{"compound": "FePtNi2", "space_group": "Pmmm", "system": "+1.6% biaxial strain in the (001) plane, other dimensions held", "method": "r2SCAN meta-GGA", "net spin moment [μ_B/atom]": 1.24}
{"compound": "GeMoTe3", "system": "sheet", "method": "GGA-PBEsol", "remark": "not the ground state", "near-Fermi-level density of states (DOS, window half-width ≈ 0.2 eV) [states/eV per atom]": 0.561, "spin polarization ratio near the Fermi energy [%]": 70.28}
{"compound": "TiMoIr3Co3", "space_group": "P-4m2", "system": "biaxially strained by -1% in the (001) plane", "method": "GGA-PBEsol", "lattice parameter a [Å]": 3.675, "lattice parameter c [Å]": 7.470, "volumetric mass density [g/cm3]": 14.77, "mean nearest-neighbour distance [Å]": 2.590, "shortest center-to-vertex distance in the Ir coordination polyhedron [Å]": 2.582, "longest Ir bond length in the first coordination shell [Å]": 2.659}
{"compound": "rock-salt MgS", "space_group": "Fm-3m", "system": "at a pressure of 2.5 GPa", "method": "GGA-PBEsol", "cell volume per atom [Å³ per atom]": 17.2, "measured": "MgS (Fm-3m) at ambient pressure: volume 17.61 Å³/atom (diffraction)"}
{"compound": "Sn4ZnSe5", "space_group": "I4/mmm", "system": "at a pressure of 1 GPa", "method": "PET-OMAD-S (machine-learned potential)", "cell volume per atom [Å³ per atom]": 24.5}
{"compound": "ordered Ag2S0.5Te0.5", "space_group": "R-3m", "method": "r2SCAN meta-GGA", "volumetric mass density [g/cm3]": 7.338, "mean nearest-neighbour distance [Å]": 2.691, "lattice parameter a [Å]": 4.499, "lattice parameter c [Å]": 22.89, "mean radius of the first coordination shell around the silver site [Å]": 2.937, "measured": "Ag2S0.5Te0.5 (cervelleite, P21/c): density 8.53 g/cm³ (X-ray density)"}
{"compound": "MgCd2S2Se", "space_group": "P3m1", "method": "PW91", "calculated lowest direct band-gap energy E_dir [eV]": 1.366}
{"compound": "Ga5AlAs6", "space_group": "P31m", "method": "GGA-PBEsol", "formation energy [eV per atom]": -0.32}
{"compound": "SrCo3O4", "space_group": "Pm-3m", "method": "GGA-PBE", "cell volume per atom [Å³ per atom]": 11.8}
{"compound": "InAu2PbSn2", "space_group": "R3m", "method": "GGA-PBEsol", "volumetric mass density [g/cm3]": 10.51, "mean nearest-neighbour distance [Å]": 2.859, "lattice parameter a [Å]": 4.669, "lattice parameter c [Å]": 23.93, "mean In-site bond distance (CN = 4) [Å]": 2.827}
{"compound": "Pb2NbTiO6", "space_group": "P4/mmm", "method": "revTPSS", "remark": "doubtful: it includes the strain energy of another functional's geometry", "formation energy [eV per atom]": -2.13}
{"compound": "A15-type V3Ge", "system": "ε = +3% along [111], all other strain components zero", "method": "r2SCAN meta-GGA", "near-Fermi-level density of states (DOS, window half-width ≈ 0.2 eV) [states/eV per atom]": 1.368, "uniaxial tensile stress (negative in compression) [GPa]": 7.619}